Simulation summary

At the PBEsol level, NiZn in R-3m shows an electronic DOS in a window of about ±0.2 eV centered on the Fermi energy of 0.725 states/eV per atom, an average electron speed at the Fermi level of 4.347 10⁵ m/s and a total energy with respect to the P4/mmm structure of 120.8 meV/atom.
According to LDA, a sheet of Bi2AsSb3Se4Te5 (+1.2% uniaxial strain along a shortest lattice vector) (remark: doubtful) has an IP of 5.2 eV.
At the PBEsol level, Sn3PtS8 in R-3m (+1.6% equibiaxial strain in (0001), other strain components zero) shows a frequency of the lowest Γ-point optical mode (negative values denote imaginary frequencies) of 65.29 cm⁻¹.
At the PBEsol level, FeNi2 in I4/mmm (remark: doubtful: it includes the strain energy of another functional's geometry) shows a total energy with respect to the Cmmm structure of 16.55 meV/atom.
According to PBE, IrPtSi2 in P21/m has an electronic DOS in a window of about ±0.2 eV centered on the Fermi energy of 0.136 states/eV per atom.
At the r2SCAN level, Y3Pd4 in R-3 (under 4 GPa pressure) shows an electronic DOS in a window of about ±0.4 eV centered on the Fermi energy of 0.476 states/eV per atom.
At the MACE-MPA-0 (machine-learned potential) level, SrFe2P4O14 in P-1 (remark: not the ground state) shows an average volume per atom of 13 A^3/atom. In the lab, it shows a volume of 12.15 Å³/atom (298 K, diffraction).
According to PBE+D3(BJ), HfSSe in P21/m (-0.8% uniaxial strain along [001]) has a largest Hf–ligand distance in the first coordination shell of 2.674 Å and a ⟨ε_⊥⟩ of 0.146 %.
According to PBEsol, Ca3Mn2O7 in Cmc2_1 has a conduction-band effective mass of 0.62 mₑ.
At the PBEsol level, a sheet of GeSe (+4.8% uniaxial strain along a shortest lattice vector) (remark: doubtful: the k-points may have missed a band edge, or a crossing of bands) shows an IP of 4.4 eV.
According to PBE, GeSi4C4Sn in Imm2 (+2% biaxial strain in the (001) plane, other dimensions held) has an electronic DOS in a window of about ±0.2 eV centered on the Fermi energy of 0.112 states/eV per atom and a mean biaxial stress (tension positive) of 6.349 GPa.
According to PBEsol, Sn3VS8 in Pmm2 has a total magnetic moment per atom of 0.1 μB per atom.
At the r2SCAN level, CaCl2-type CaBr2 in Pnnm shows a calculated VBM–CBM gap of 5.2 eV.
According to LDA, Fe in Fm-3m (remark: doubtful) has a total magnetic moment per atom of 0.0 μB per atom. In experiments on Fe (phase not stated), the saturation moment per atom is 2.22 μB (bulk crystalline).
At the LDA level, MnPS3 in C2/m (uniaxial [100] strain of -4.5%, laterally clamped) shows a calculated VBM–CBM gap of 0.7 eV. In the lab, unstrained MnPS3 (C2/m) shows a band gap of 3.0 eV.
According to MACE-MPA-0 (machine-learned potential), ordered Ta0.25Nb0.75P in P1 (P1 configuration, 50% heteroatomic pairs) has an average volume per atom of 16 A^3/atom.